Cs2TlBiF6 (Fm-3m): calculated and measured properties

Volume. Calculations give 22.87 Å³/atom with r²SCAN+rVV10, 21.58 Å³/atom with DFT-LDA, 23.46 Å³/atom with r²SCAN, 24.64 Å³/atom with GGA-PBE, 24.68 Å³/atom with SevenNet-l3i5 (machine-learned potential), 24.63 Å³/atom with PET-OMat-S (machine-learned potential), 24.25 Å³/atom with HSE, 23.16 Å³/atom with PET-OMAD-S (machine-learned potential), 23.89 Å³/atom with AM05 and 23.66 Å³/atom with GGA-PBEsol. In the lab it is 23.01 Å³/atom (diffraction).

Lattice constant a. Calculations give 9.952 Å with GGA-PBE and 9.521 Å with DFT-LDA. Measurements give 9.727 Å (diffraction).